At the r2SCAN+D3(BJ) level, Janus SnSSe (uniaxially strained by +1% along [11-20]) shows a lattice constant a of 3.745 Å, a lattice constant c of 6.066 Å, a density of 5.146 g/cm³, a mean distance to the nearest neighbour of 2.621 Å, a shortest distance from Sn to its first shell of neighbours of 2.592 Å and a longest distance from Sn to its first shell of neighbours of 2.691 Å.
At the HSE level, Cs2KAgF6 (cesium potassium silver fluoride) in Fm-3m (remark: doubtful: a missing or small moment may come from starting with too little spin, or none) shows a density of states within about 0.2 eV of the Fermi level of 1.038 states/eV per atom.
Measurements on MoN (hexagonal, ordered, P63mc) find a band gap of 0 eV (a metal, no gap). At the HSE level, MoN (molybdenum nitride) in P63/mmc shows a computed band gap of 0.00 eV.
According to HSE, MoZr2C3 in P3m1 (remark: without LO-TO splitting) has a highest zone-center phonon frequency of 716 cm⁻¹.
At the AM05 level, HfV2C3 (hafnium vanadium carbide) in P-3m1 shows a formation energy of -0.58 eV per atom.
According to GGA-PBEsol, Mg3BN3 in P4/mmm has a bulk modulus of 120 GPa.
At the PBEsol+DMFT level, intermetallic PtPd2 in Cmcm shows a largest lasting moment of a d shell in the paramagnet of 0.090 μB, a largest instantaneous moment of a d shell of 0.759 μB and a mass enhancement of the quasiparticles of 1.100.
According to HSE, CsRbBr2F2 in I4mm has a lowest optical phonon at the zone centre (negative if imaginary) of 39.39 cm⁻¹.
At the r²SCAN level, intermetallic VIr2Zn in P4/mmm shows a volume of 13.7 Å³ per atom.
According to GGA-PBEsol, SrV2PdSe8 (strontium vanadium palladium selenide) in P-3 has a shear modulus (Hill average) of 14.43 GPa, a Young's modulus (Hill average) of 38.86 GPa, an elastic constant C11 of 59.09 GPa, an elastic constant C12 of 33.78 GPa and an elastic constant C13 of 33.57 GPa.
According to r2SCAN+D3(BJ), N2SeS2O2 in C2/c (external pressure of 2 GPa) has a lowest optical phonon at the zone centre (negative if imaginary) of 30.03 cm⁻¹.
At the GGA-PBEsol level, NaLiBe2As2 (sodium lithium beryllium arsenide) in P-3m1 shows an elastic Debye temperature of 429.7 K.
At the optB88-vdW level, YNi4Ge (yttrium nickel germanide) in Cmmm (remark: doubtful: it includes the strain energy of another functional's geometry) shows a formation energy of -0.51 eV per atom.
At the r²SCAN level, Ag3LiS2 in R-3m (remark: doubtful: it relaxed to a cell whose proportions differ from the given one's by over 8%) shows a formation energy of -0.37 eV per atom.
According to GGA-PBEsol, InGa3N2As2 in P3m1 has a formation energy of 0.00 eV per atom.
According to HSE, La4N3 (lanthanum nitride) in Pm-3m has a density of states within about 0.2 eV of the Fermi level of 0.265 states/eV per atom, a shear modulus (Hill average) of 64.57 GPa, a Young's modulus (Hill average) of 161.4 GPa, an elastic constant C11 of 199.5 GPa, an elastic constant C12 of 61.34 GPa and an elastic constant C44 of 61.73 GPa.
According to HSEsol+SOC, intermetallic ZrPtPd2 in P4/mmm (remark: without LO-TO splitting) has a highest zone-center phonon frequency of 204 cm⁻¹.
In experiments on Ge0.75Sn0.25S (Pnma), the smallest direct gap is 1.43 eV (nanostructure, diffuse reflectance). According to rVV10, SnGe3S4 in Pm (-1.2% biaxial strain in the (001) plane) has a computed smallest direct gap of 1.197 eV.
According to HSE, Y2In2GaN5 (yttrium indium gallium nitride) in R-3m ((10-10)-plane biaxial strain: -0.75%) has a strain normal to the (10-10) plane of 0.734 %.
According to PET-OMat-S (machine-learned potential), ordered MgS0.2Se0.8 in I4/mmm ((001)-plane biaxial strain: +0.75%) has a volume of 20.5 Å³ per atom.
At the r²SCAN level, stranskiite (CuZn2As2O8) shows a lowest optical phonon at the zone centre (negative if imaginary) of 96.11 cm⁻¹.
According to r2SCAN+D3(BJ), As4S5 in P21 has a mean electron effective mass of 0.80 electron masses.
At the GGA-PBEsol level, RbCo2P2 in I4/mmm shows a volume of 18.0 Å³ per atom.
According to GGA-PBEsol, W6PtAl in Pm-3 (remark: without LO-TO splitting) has a highest zone-center phonon frequency of 335 cm⁻¹.